| crystal | space group | case | functional | remark | result | measured |
|---|---|---|---|---|---|---|
| anatase TiO2 with 1 La for Ti and 1 Sb for Ti in 8 formula units | - | lowest arrangement found, stress-free, space group P1, the ideal anatase cell's axes a ≤ b | DFT-LDA | not checked against measurements | lattice constant a 3.744 angstrom; unit cell parameter b 3.831 angstrom; unit-cell edge length c 10.363 angstrom; cell volume per formula unit 37.15 Å3; largest absolute difference between a cell angle and 90° 0.8 ° | - |
| rock salt AlN with Er on 50% of the cation sites | - | stress-free, one quasi-random Al24Er24N48 cell | r²SCAN+rVV10 | not checked against measurements | a 4.550 angstrom | - |
| BaGe | Cmcm | axes c < a < b | r2SCAN meta-GGA | - | lattice constant a 5.081 angstrom; unit-cell parameter b 12.066 angstrom; cell parameter along the c axis 4.320 angstrom | a = 5.062, b = 11.954, c = 4.301 Å (X-ray diffraction, on the paper's own axes) |
| rutile TiO₂ supercell (8 formula units) containing 1 oxygen vacancy and 2 Ga substituting for Ti | - | lowest arrangement found, (110) film at -2% biaxial strain, space group Cm, the ideal rutile cell's axes a ≤ b | DFT (PBEsol) | not checked against measurements; for one orientation of the dopants | lattice constant a 4.590 angstrom; unit cell parameter b 4.590 angstrom; unit-cell edge length c 2.909 angstrom; cell volume per formula unit 30.57 Å3; largest absolute difference between a cell angle and 90° 4.0 ° | - |
| cation-codoped polar orthorhombic ZrO₂ containing Zn (3.12% of cation sites) and W (3.12% of cation sites) | - | stress-free, one quasi-random Zr30ZnWO64 cell | HSE06 hybrid DFT | not checked against measurements | a 5.271 angstrom; b-axis lattice parameter 5.050 angstrom; cell parameter c 5.079 angstrom | - |
| cubic Li₂Pd₃B | No. 212 | - | r2SCAN meta-GGA | - | lattice constant a 6.771 angstrom | a = 6.7 Å (polycrystal, electron diffraction) |
| Hf₀.₅Zr₀.₅O₂ (polar orthorhombic Pca2₁) doped with Al on 6.25% of the cation sublattice and charge-balanced by vacancies on 1.56% of O sites | - | stress-free, one quasi-random Hf15Zr15Al2O63 cell | DFT (PBEsol) | not checked against measurements | a 5.230 angstrom; b-axis lattice parameter 5.014 angstrom; cell parameter c 5.045 angstrom | - |
| wurtzite AlN with Lu on 33.3% of the cation sites | - | (0001) film at -3% biaxial strain, one quasi-random Al32Lu16N48 cell | DFT-LDA | not checked against measurements | a 3.192 angstrom; cell parameter c 5.225 angstrom | - |
| rock-salt Ga₀.₇₅Sc₀.₂₅N doped with 16.7 at.% Al (cation basis) | - | stress-free, one quasi-random Ga28Sc12Al8N48 cell | r²SCAN+rVV10 | - | a 4.264 angstrom | - |
| wurtzite Al0.67Sc0.33N with Zn on 2.08% of the cation sites and Si on 2.08% of the cation sites | - | stress-free, one quasi-random Al30Sc16SiZnN48 cell | r2SCAN meta-GGA | not checked against measurements | a 3.262 angstrom; cell parameter c 5.020 angstrom | - |
| rutile TiO₂ supercell (16 formula units) containing 1 oxygen vacancy and 2 Lu substituting for Ti | - | lowest arrangement found, stress-free, space group P1, the ideal rutile cell's axes a ≤ b | DFT (PBEsol) | not checked against measurements; the rutile cell can't hold a distortion that may lower it | lattice constant a 4.633 angstrom; unit cell parameter b 4.652 angstrom; unit-cell edge length c 3.016 angstrom; cell volume per formula unit 32.47 Å3; largest absolute difference between a cell angle and 90° 2.5 ° | - |
| polar Pca2₁ HfO₂ with cation-site Y and anion-site F fractions of 3.12% and 1.56% respectively | - | stress-free, one quasi-random Hf31YO63F cell | r²SCAN+rVV10 | not checked against measurements | a 5.239 angstrom; b-axis lattice parameter 5.029 angstrom; cell parameter c 5.057 angstrom | - |
| Be-Ge co-doped wurtzite AlN with 25% Be and 25% Ge on the cation sites | - | stress-free, one quasi-random Al24Be12Ge12N48 cell | HSE06 hybrid DFT | not checked against measurements | a 3.043 angstrom; cell parameter c 4.909 angstrom | - |
| cubic zinc-blende Ga₀.₇₅Sc₀.₂₅N with 2.08% of the cations substituted by Y | - | stress-free, one quasi-random Ga35Sc12YN48 cell | DFT (PBEsol) | not checked against measurements | a 4.601 angstrom | - |
| zinc blende AlN co-doped with 25% Zn and 25% Zr on the cation sites | - | stress-free, one quasi-random Al24Zn12Zr12N48 cell | r2SCAN meta-GGA | not checked against measurements | a 4.579 angstrom | - |
| zirconium-doped wurtzite Al₀.₇₅Sc₀.₂₅N (6.25% of the cation sites) with 2.08% compensating cation vacancies | - | (0001) film at -1% biaxial strain, one quasi-random Al32Sc12Zr3N48 cell | DFT-LDA | not checked against measurements | a 3.228 angstrom; cell parameter c 4.920 angstrom | - |
| ZrO₂ (polar orthorhombic Pca2₁) doped with Sc on 6.25% of the cation sublattice and charge-balanced by vacancies on 1.56% of O sites | - | (001) film at 0% biaxial strain, one quasi-random Zr30Sc2O63 cell | DFT-LDA | not checked against measurements | a 5.201 angstrom; b-axis lattice parameter 5.015 angstrom; cell parameter c 5.041 angstrom | - |
| wurtzite Al0.75Sc0.25N with Si on 6.25% of the cation sites and compensating vacancies on 2.08% of the cation sites | - | (0001) film at +3% biaxial strain, one quasi-random Al32Sc12Si3N48 cell | DFT-LDA | not checked against measurements | a 3.290 angstrom; cell parameter c 4.734 angstrom | - |
| trigonal BaSi2 | P-3m1 | - | DFT (PBEsol) | - | lattice constant a 4.034 angstrom; cell parameter along the c axis 5.203 angstrom | a = 4.047, c = 5.33 Å (experimental value quoted from Evers) |
| rock salt AlN with Ge on 6.25% of the cation sites and compensating vacancies on 2.08% of the cation sites | - | stress-free, one quasi-random Al44Ge3N48 cell | r²SCAN+rVV10 | not checked against measurements | a 4.043 angstrom | - |
| wurtzite AlN containing 25 at.% scandium relative to total cations | - | (0001) film at +3% biaxial strain, one quasi-random Al36Sc12N48 cell | r²SCAN+rVV10 | not checked against measurements | a 3.317 angstrom; cell parameter c 4.822 angstrom | - |
| tetragonal NbSiAs | No. 129 | - | r2SCAN meta-GGA | - | lattice constant a 3.503 angstrom; cell parameter along the c axis 7.920 angstrom | a = 3.491, c = 7.899 Å |
| wurtzite AlN containing 33.3 at.% gadolinium relative to total cations | - | (0001) film at -2% biaxial strain, one quasi-random Al32Gd16N48 cell | r²SCAN+rVV10 | not checked against measurements | a 3.283 angstrom; cell parameter c 5.341 angstrom | - |
| polar orthorhombic Hf₀.₅Zr₀.₅O₂ (space group Pca2₁) | - | (001) film at -2% biaxial strain, one quasi-random Hf16Zr16O64 cell | r²SCAN+rVV10 | not checked against measurements | a 5.145 angstrom; b-axis lattice parameter 4.939 angstrom; cell parameter c 5.131 angstrom | - |